Calculated properties

[PBE+D3(BJ)] W3NbS8 (space group P-6m2, #187), +2.4% isotropic strain within the (0001) plane: strain energy per atom = 16.92 meV per atom, direction-averaged in-plane stress σip (positive for tension) = 6.303 GPa
[PBEsol] ZrHf2O6 (space group I4/mmm, #139): unit cell dimension a = 3.561 Å, c = 15.11 Å, mass per unit volume = 9.435 g/cm³, average nearest-neighbour interatomic distance = 2.177 Å
[PET-MAD-S 1.6 (machine-learned potential)] LuZrNbAl (space group Pmm2): E_form = -0.10 eV/atom
[GLLB-SC] chalcostibite-type CuSbSe2, -2% isotropic strain within the (010) plane: calculated min. direct gap = 1.395 eV
[MACE-MPA-0 (machine-learned potential)] YLaO3 (space group P3m1, #156), +2.25% isotropic strain within the (10-10) plane: average volume per atom = 15.5 Å3/atom
[PBEsol] Pd3As (space group I-4), -2% biaxial strain in the (001) plane: average volume per atom = 14.8 Å3/atom
[PBE] AlN, +0.75% isotropic strain within the (0001) plane: εs = 8.9 [lab value: unstrained AlN (wurtzite, P63mc): static permittivity 9.14 (quoted from earlier experiment)]
[PET-OMAD-S (machine-learned potential)] CsSrBr3 (space group Pnma), -1.5% uniaxial strain along [010]: average volume per atom = 39.2 Å3/atom
[MACE-MPA-0 (machine-learned potential)] Zr3N2O3 (space group Cmc21): average volume per atom = 14.8 Å3/atom
[HSE06@PBE] AgLuCs2I6 (space group Fm-3m, #225), applied [110]–[001] shear of +0.75%: calculated band gap = 3.17 eV
[HSE06@PBE] Sn2LaKO6 (space group P4/mmm, #123), +0.5% isotropic strain within the (110) plane: calculated min. direct gap = 3.987 eV
[LDA] shandite-type Pb2Pd3S2: E_form = -0.51 eV/atom
[PBEsol] NbBiK2O6 (space group P4/mmm, #123), cell parameters taken from K2TaNbO6: average nearest-neighbour interatomic distance = 2.131 Å, average distance from the Bi site to its 6 nearest neighbors = 2.018 Å
[HSE06] scacchite (MnCl2) (space group R-3m, #166) (remark: not the ground state): calculated band gap = 4.57 eV
[LDA] HfFeBaO4 (space group I4mm, #107) (remark: doubtful: it includes the strain energy of another functional's geometry): E_form = -2.83 eV/atom
[vdW-DF-cx] hexagonal CdTe, under 2 GPa pressure: average volume per atom = 32.9 Å3/atom [lab value: CdTe (F-43m) at ambient pressure: volume 34.01 Å³/atom (diffraction)]